Crystal; Space group; Theory; Result; observed
K2Cd(N3)4; I-4; r²SCAN; magnetic moment per atom 0.00 Bohr magnetons per atom; -
SrMg(SO4)2; C2/m; GGA-PBE; "theoretical density 3.07 g/cc; energy relative to competing phases -1 meV atom⁻¹; cohesive energy 4.92 eV atom⁻¹"; -
SrGaSiH; P-3m1; r²SCAN; V/N 18.8 Å³ per atom; SrGaSiH (P3m1): volume 19.00 Å³/atom (diffraction)
AlB4NO6; P-6; r²SCAN; calculated energy band gap 5.77 eV; -